When monoclinic zinc metavanadate (No. 12) (ISPIN = 1) is calculated with r2SCAN+U, the density is 1.98 g/cm³. Experiment gives ZnV2O6 (C2) a density of 4350 kg/m³, or 4.35 g/cm³.

When Sr2Sb2O2Se3 (C2/c) (no spin) is calculated with DFT (r2SCAN), the formation energy is -1.7 eV per atom.

When monoclinic thallium mercury iodide Tl2HgI4 (No. 4) is calculated with r2SCAN+rVV10, the formation energy is -0.6 eV per atom.

We ran a study of an altermagnet's splitting in HSE06 (with r2SCAN+U's k-mesh correction) on TlMoF4 (I41md) and found that its mean altermagnetic splitting in HSE06 is 0.027 eV.

We ran DFT (r2SCAN) on orthorhombic potassium molybdenum rhenium oxide K5Mo3Re8O31 (No. 38) and found that its volume is 12 Å³ per atom.

We ran PBEsol+U+V (U and V by linear response) on monoclinic lanthanum iron aluminum oxide La2FeAlO6 (No. 14) (element: Fe) and found that its largest moment of an atom by PBEsol+U+V is 3.87 μB.

When marcasite FeS2 (Pnnm) is calculated with DFT (PBE), the density is 4.90 g/cm³, the energy above competing phases is -182 meV/atom and the cohesive energy is 4.21 eV/atom. In experiments on it, the density is 4.9 g/cm³ (marcasite, specific gravity) and the cohesive energy is 3.92 eV per atom (marcasite).

When rock-salt NaF (Fm-3m) is calculated with diffusion Monte Carlo on cohesion (with LDA's fixed nodes, against r2SCAN), the correction by diffusion Monte Carlo to the cohesive energy is 0.05 eV per atom.

When rutile-type BeF2 (P42/mnm) is calculated with hybrid DFT (HSE06), the volume is 8 Å³ per atom. In experiments on BeF2 (P6222), the volume is 12.43 Å³/atom (diffraction).

When NaAg2SI (Amm2) is calculated with r2SCAN+rVV10, the density is 5.53 g/cm³, the energy above competing phases is 59 meV/atom and the cohesive energy is 2.99 eV/atom.

We ran DFT (PBE) on orthorhombic potassium sodium iron oxide KNaFe2O4 (No. 20) and found that its largest atomic moment is 3.20 μB, its magnetisation is 0.00 T and its lead of parallel spins over the best other order is -639 meV per magnetic atom.

We ran r2SCAN+rVV10 on orthorhombic rubidium arsenide RbAs (No. 19) and found that its bulk modulus is 18 GPa.

We ran a learned potential, on a structure that the potential relaxed and DFT didn't on orthorhombic thallium palladium tantalum oxide TlPdTa2O8 (No. 71) and found that its volume by a learned potential, on a structure that it relaxed and DFT didn't is 12.26 Å³ per atom, its formation energy by a learned potential, on a structure that it relaxed and DFT didn't is -1.993 eV per atom and its energy above rivals by a learned potential, on a structure that it relaxed and DFT didn't is 114 meV per atom.

When hexagonal KCdBi intermetallic (No. 194) is calculated with DFT (r2SCAN), the theoretical band gap is 0.0 eV.

We ran DFT (PBE) on cubic lithium borocarbide (No. 216) and found that its volume is 6 Å³ per atom.

We ran DFT (PBE) on Pb2O(TeO3) (C2/m) and found that its net magnetic moment is 0.0 μB per atom.